DFT results

- MgAg3 (I4/mmm, No. 139): EAM (force field) volume 18.2 Å³/atom [measured: MgAg3 (Pm-3m): volume 17.34 Å³/atom (diffraction)]
- SnC (Cm): HISS calculated band gap 0.00 eV
- orthorhombic ZnSiN2 (Pna21), +1% biaxial strain in the (001) plane: r2SCAN+D3(BJ) static dielectric constant 9.4
- Ag2CdGeCl6 (R3, No. 146), at the lattice parameters of Ag2PbGeCl6: WC calculated smallest direct gap 2.432 eV
- BiSbAlS4I (Cm, No. 8): LDA calculated band gap 1.21 eV
- AgSeO3 (P-1): r2SCAN+D3(BJ) (remark: doubtful: it relaxed to a cell whose proportions differ from the given one's by over 8%) bulk modulus 28 GPa
- Li3Ti3Ir3SnSi2 (Imm2, No. 44): PET-OMAD-S (machine-learned potential) volume 13.8 Å³/atom
- La4SiSeS2 (P2/m): rSCAN density of states within about 0.2 eV of the Fermi level 0.401 states/eV per atom
- ordered In0.4Ga0.4Al0.2As (Imm2, No. 44), at the lattice parameters of In2Ga2AlSb5: PBEsol (remark: without LO-TO splitting) highest zone-center phonon 261 cm-1
- NbTaCr (Imma, No. 74): LDA (remark: doubtful: it includes the strain energy of another functional's geometry) formation energy 0.11 eV/atom
- KHI2 (I4/mcm, No. 140), +3% (001) biaxial strain: PBEsol+D3(BJ) volume 31.5 Å³/atom
- Sr2LuWO6 (C2/m, No. 12): MS1 (remark: doubtful: it includes the strain energy of another functional's geometry) formation energy -2.91 eV/atom
- VW3 (P4/mmm, No. 123): vdW-DF3-opt2 volume 15.2 Å³/atom
- vanadium(IV) telluride (P-3m1, No. 164): BEEF-vdW (remark: doubtful: it relaxed to a cell whose proportions differ from the given one's by over 8%) lowest optical phonon at the zone centre (negative if imaginary) 95.21 cm⁻¹
- Ga5AlSb5As (P3m1, No. 156): MS0 (remark: doubtful: the gap is so narrow that the bands may be inverted) hole mass (harmonic mean over directions) 0.070 m_e
- AgInSn (Ima2): HSE06 calculated band gap 0.00 eV
- NaCaLaH6 (P3): HISS calculated band gap 4.67 eV
- B2 CoGa (Pm-3m), at 3 GPa: LDA volume 11.1 Å³/atom [measured: CoGa (Pm-3m) at ambient pressure: volume 11.98 Å³/atom (diffraction)]
- In3YSb2S6 (Cm, No. 8): PBEsol (remark: doubtful) static dielectric constant 47.1
- beta-elemental tin, uniaxially strained by +0.5% along [001]: r2SCAN density of states within about 0.2 eV of the Fermi level 0.444 states/eV per atom, mean Fermi velocity 13.14 10⁵ m/s, energy relative to the unstrained cell 0.021 meV/atom, uniaxial stress, positive in tension 0.305 GPa
- SrSnZnSb2 (Cmc21): r2SCAN (remark: doubtful: it relaxed to a cell whose proportions differ from the given one's by over 8%) density of states within about 0.2 eV of the Fermi level 0.088 states/eV per atom
- KLiZnO2 (P3m1, No. 156): PBEsol elastic constant C13 42.67 GPa, elastic constant C33 149.0 GPa, elastic constant C44 43.82 GPa, Poisson's ratio (Hill average) 0.256, longitudinal speed of sound in a polycrystal 5.974 km/s, transverse speed of sound in a polycrystal 3.422 km/s
- CaRu2Sb2 (I4/mmm, No. 139): WC (remark: without LO-TO splitting) highest zone-center phonon 254 cm-1
- RbScC2S2O4 (P-1): HSE06 calculated band gap 3.71 eV
- BaAlGaSe4 (Ama2), +3% uniaxial strain along [001], other dimensions held: DD-RSH-CAM calculated smallest direct gap 4.101 eV
- PbSiGe4 (Cc, No. 9): HSE06 energy of mixing from PbGe2 and SiGe2 in the Imm2 structure 19.25 meV/atom
- NiCuAl (Cmcm), +2.4% biaxial strain in the (010) plane: PET-OMat-S (machine-learned potential) volume 12.3 Å³/atom
- RbVBr6 (C2/m, No. 12): r2SCAN density 3.712 g/cm³, mean distance to the nearest neighbour 2.580 Å, lattice constant a 10.39 Å, lattice constant b 7.439 Å, lattice constant c 8.763 Å, β of the conventional cell 125.6 °
- ordered CsMg0.5Zn0.5AgSe2 (C222, No. 21): r2SCAN calculated band gap 2.38 eV
- Si2Al (P4/mmm, No. 123): rev-vdW-DF2 density of states within about 0.2 eV of the Fermi level 0.404 states/eV per atom, mean Fermi velocity 10.13 10⁵ m/s
- GaAl2PAs2 (I-4m2, No. 119), biaxially strained by +3.6% in the (001) plane, cell otherwise fixed: PBEsol mean distance to the nearest neighbour 2.475 Å, shortest distance from As to its first shell of neighbours 2.501 Å, longest distance from As to its first shell of neighbours 2.506 Å
- Nb2Ir3 (Immm, No. 71): AM05 formation energy -0.44 eV/atom